Simulation summary

monoclinic Ge2SiN4 (Cc), at 4 gigapascals
functional: PBEsol
lattice parameter a: 6.691 angstrom
length of lattice vector b: 9.398 angstrom
lattice parameter c: 5.755 angstrom
density ρ: 5.167 g cm⁻³
average nearest-neighbor distance ⟨dNN⟩: 1.774 angstrom
shortest Ge–neighbor distance in the first coordination shell: 1.814 angstrom

tetragonal HgCd2S3 (I-4m2)
functional: PBEsol
lattice parameter a: 4.144 angstrom
lattice parameter c: 17.50 angstrom
density ρ: 5.765 g cm⁻³
average nearest-neighbor distance ⟨dNN⟩: 2.530 angstrom

zinc-blende gallium antimonide (F-43m)
functional: PBE
lattice parameter a: 6.211 angstrom
density ρ: 5.309 g cm⁻³
average nearest-neighbor distance ⟨dNN⟩: 2.689 angstrom
measured: a = 6.09 Å (cubic, single crystal), density = 5.619 g/cm³ (sphalerite)

sederholmite (nickel selenide)
functional: r²SCAN
lattice parameter a: 3.652 angstrom
lattice parameter c: 5.262 angstrom
density ρ: 7.522 g cm⁻³
average nearest-neighbor distance ⟨dNN⟩: 2.485 angstrom
measured: a = 3.661, c = 5.356 Å (NiAs type, 293 K, X-ray powder diffraction), density = 7.2 g/cm³ (hexagonal, 298 K)

monoclinic Cd4SrBaSi4 (Cm), (001) biaxial strain, ε = +3%
functional: PBEsol
lattice parameter a: 12.55 angstrom
length of lattice vector b: 4.672 angstrom
lattice parameter c: 8.812 angstrom
density ρ: 5.532 g cm⁻³
average nearest-neighbor distance ⟨dNN⟩: 2.760 angstrom
shortest Si–neighbor distance in the first coordination shell: 2.496 angstrom

Ca2Ni21B6 (Fm-3m)
functional: PBE
lattice parameter a: 10.64 angstrom

tetragonal Ag2BaSe2 (I4/mmm), (001) biaxial strain, ε = -1%
functional: PBE
lattice parameter a: 4.202 angstrom
lattice parameter c: 14.28 angstrom
density ρ: 6.732 g cm⁻³
average nearest-neighbor distance ⟨dNN⟩: 2.922 angstrom
shortest Se–neighbor distance in the first coordination shell: 2.793 angstrom
distance from Se to its farthest first-shell neighbor: 2.793 angstrom

trigonal InGaP2 (P3m1)
functional: LDA
lattice parameter a: 3.951 angstrom
lattice parameter c: 13.09 angstrom
density ρ: 4.628 g cm⁻³
average nearest-neighbor distance ⟨dNN⟩: 2.399 angstrom

Gd3Ru6B2Sn2 (P-62m)
functional: PBE+U
lattice parameter a: 6.983 angstrom
lattice parameter c: 5.621 angstrom

tetragonal Sn4InPdY2 (P4/mmm), uniaxial strain ε = -3% along [110]
functional: PBEsol
lattice parameter a: 4.561 angstrom
lattice parameter c: 8.723 angstrom
density ρ: 8.004 g cm⁻³
average nearest-neighbor distance ⟨dNN⟩: 3.088 angstrom
shortest Y–neighbor distance in the first coordination shell: 3.065 angstrom
distance from Y to its farthest first-shell neighbor: 3.293 angstrom

simple cubic antimony, at 2 gigapascals
functional: PBE
lattice parameter a: 3.067 angstrom
density ρ: 7.006 g cm⁻³
average nearest-neighbor distance ⟨dNN⟩: 3.067 angstrom
shortest Sb–neighbor distance in the first coordination shell: 3.067 angstrom
distance from Sb to its farthest first-shell neighbor: 3.067 angstrom
relative volume change: -3.395 %
measured: Sb (Pm-3m) at ambient pressure: a = 3.16 Å (diffraction); Sb (hexagonal, R-3m) at ambient pressure: density = 6.69 g/cm³ (293 K)

monoclinic PdSe2O5 (C2/c), (010) biaxial strain, ε = -2%
functional: rev-vdW-DF2
lattice parameter a: 11.88 angstrom
length of lattice vector b: 5.732 angstrom
lattice parameter c: 6.943 angstrom
density ρ: 5.076 g cm⁻³
average nearest-neighbor distance ⟨dNN⟩: 1.775 angstrom
shortest Se–neighbor distance in the first coordination shell: 1.717 angstrom
measured: PdSe2O5 (C2/c): a = 12.198, b = 5.55, c = 7.2 Å (193 K, X-ray diffraction, on the paper's own axes)

orthorhombic HfZr3O8 (Pmm2), uniaxial strain ε = +0.75% along [100]
functional: PBEsol
lattice parameter a: 3.605 angstrom
length of lattice vector b: 7.124 angstrom
lattice parameter c: 5.162 angstrom
density ρ: 7.266 g cm⁻³
average nearest-neighbor distance ⟨dNN⟩: 2.070 angstrom
shortest Hf–neighbor distance in the first coordination shell: 2.059 angstrom

cubic perovskite strontium manganite
functional: PBEsol
remark: not the ground state
lattice parameter a: 3.790 angstrom
density ρ: 5.814 g cm⁻³
average nearest-neighbor distance ⟨dNN⟩: 2.052 angstrom
measured: a = 3.799 Å (polycrystal, 95.8% dense, 170 K, X-ray diffraction)

monoclinic Ti3ZrGe4Si4 (C2), uniaxial strain ε = +1% along [001]
functional: r²SCAN
lattice parameter a: 8.528 angstrom
length of lattice vector b: 4.980 angstrom
lattice parameter c: 8.845 angstrom
density ρ: 5.638 g cm⁻³
average nearest-neighbor distance ⟨dNN⟩: 2.596 angstrom
shortest Ti–neighbor distance in the first coordination shell: 2.607 angstrom

trigonal GaInCu2O4 (P-3m1)
functional: PBEsol
lattice parameter a: 3.129 angstrom
lattice parameter c: 11.52 angstrom
density ρ: 6.385 g cm⁻³
average nearest-neighbor distance ⟨dNN⟩: 1.896 angstrom

2H-tungsten diselenide (P6_3/mmc), at 2 gigapascals
functional: rev-vdW-DF2
lattice parameter a: 3.280 angstrom
lattice parameter c: 12.75 angstrom
density ρ: 9.550 g cm⁻³
average nearest-neighbor distance ⟨dNN⟩: 2.536 angstrom
shortest Se–neighbor distance in the first coordination shell: 2.536 angstrom
distance from Se to its farthest first-shell neighbor: 2.536 angstrom
measured: WSe2 (2H, P63/mmc) at ambient pressure: a = 3.286 Å; WSe2 (P63/mmc) at ambient pressure: density = 9.2 g/cm³

trigonal AlIn2Sb3 (P3m1)
functional: LDA
lattice parameter a: 4.469 angstrom
lattice parameter c: 10.91 angstrom
density ρ: 5.472 g cm⁻³
average nearest-neighbor distance ⟨dNN⟩: 2.705 angstrom
shortest In–neighbor distance in the first coordination shell: 2.757 angstrom
distance from In to its farthest first-shell neighbor: 2.785 angstrom

monoclinic Zr2HfN3 (C2/m), uniaxial strain ε = -2% along [001]
functional: r²SCAN
lattice parameter a: 14.09 angstrom
length of lattice vector b: 3.249 angstrom
lattice parameter c: 6.334 angstrom
density ρ: 9.472 g cm⁻³
average nearest-neighbor distance ⟨dNN⟩: 2.249 angstrom
shortest Zr–neighbor distance in the first coordination shell: 2.255 angstrom

TiSnS3Te (P3m1)
functional: PBE+D3(BJ)
lattice parameter a: 3.606 angstrom
lattice parameter c: 11.96 angstrom
density ρ: 4.812 g cm⁻³
average nearest-neighbor distance ⟨dNN⟩: 2.550 angstrom
shortest Sn–neighbor distance in the first coordination shell: 2.565 angstrom
distance from Sn to its farthest first-shell neighbor: 2.570 angstrom

tetragonal Ti2MnC2 (P4/mbm)
functional: PBE
lattice parameter a: 5.468 angstrom
lattice parameter c: 3.186 angstrom

tetragonal WO3 (P4/ncc)
functional: r²SCAN
lattice parameter a: 5.221 angstrom
lattice parameter c: 7.946 angstrom
density ρ: 7.110 g cm⁻³
average nearest-neighbor distance ⟨dNN⟩: 1.818 angstrom
shortest W–neighbor distance in the first coordination shell: 1.739 angstrom
distance from W to its farthest first-shell neighbor: 1.896 angstrom
measured: a = 5.288, c = 7.863 Å (diffraction); WO3 (P21/c): density = 7.16 g/cm³ (specific gravity)

trigonal Al2GaPAs2 (P3m1)
functional: PBEsol
lattice parameter a: 3.961 angstrom
lattice parameter c: 9.706 angstrom
density ρ: 3.833 g cm⁻³
average nearest-neighbor distance ⟨dNN⟩: 2.407 angstrom
shortest P–neighbor distance in the first coordination shell: 2.363 angstrom
distance from P to its farthest first-shell neighbor: 2.402 angstrom

monoclinic CrInBr3 (P2_1/c)
functional: PBEsol
lattice parameter a: 4.066 angstrom
length of lattice vector b: 14.53 angstrom
lattice parameter c: 9.256 angstrom
density ρ: 4.952 g cm⁻³
average nearest-neighbor distance ⟨dNN⟩: 2.626 angstrom
cell angle beta (conventional cell): 94.16 °